| crystal | symmetry | system | theory | remark | result | experiment |
|---|---|---|---|---|---|---|
| MoTiN₂ | P6₃/mmc | +2.25% shear deformation between [1-100] and [0001] | WC | - | DOS near EF (about ±0.2 eV) 0.435 states/eV per atom | - |
| TaTi2C | Cmmm | on the lattice of HfTi2C | DFT (PBEsol) | - | DOS near EF (about ±0.2 eV) 0.734 states/eV per atom; mean Fermi speed 2.601 10⁵ m/s | - |
| Y₃GeC | Pm-3m | - | DFT-LDA | - | DOS near EF (about ±0.2 eV) 0.433 states/eV per atom | - |
| PtVSSe₃ | P3m1 | - | r2SCAN meta-GGA | - | DOS near EF (about ±0.2 eV) 0.452 states/eV per atom; degree of spin polarisation around EF 73.98 %; maximum local spin moment 1.524 μB | - |
| V₅Ge | Cmmm | - | HSE06 hybrid DFT | - | DOS near EF (about ±0.2 eV) 0.449 states/eV per atom | - |
| Ni₃In₂As | R-3m | - | r2SCAN meta-GGA | - | DOS near EF (about ±0.2 eV) 0.436 states/eV per atom | - |
| PbSiP₂ | P3m1 | -4.5% biaxial strain parallel to (0001) | DFT-LDA | - | DOS near EF (about ±0.2 eV) 0.318 states/eV per atom; mean Fermi speed 3.556 10⁵ m/s | - |
| Sn₃Cu | Pm-3m | - | r2SCAN meta-GGA | doubtful | DOS near EF (about ±0.2 eV) 0.328 states/eV per atom; mean Fermi speed 9.786 10⁵ m/s | - |
| Nb₅CN₄ | R-3m | under an applied pressure of 20 GPa | vdW-DF3-opt2 | - | DOS near EF (about ±0.2 eV) 0.416 states/eV per atom | - |
| CrCl₃ (chromic chloride) | Pm-3m | at the lattice parameters of MoCl₃ | WC | - | DOS near EF (about ±0.2 eV) 1.223 states/eV per atom; mean Fermi speed 1.436 10⁵ m/s; degree of spin polarisation around EF 98.87 %; maximum local spin moment 2.717 μB | unstrained CrCl3 (R-3): ordered moment 2.86 μB (single crystal, for Cr, 5.5 K, single-crystal neutron diffraction) |
| Co₂YSi₂ | I4/mmm | - | r2SCAN+rVV10 | - | DOS near EF (about ±0.2 eV) 0.467 states/eV per atom | - |
| PtCs₄O₄ | C2/m | +3% biaxial strain parallel to (001) | BLYP | - | DOS near EF (about ±0.2 eV) 1.418 states/eV per atom | - |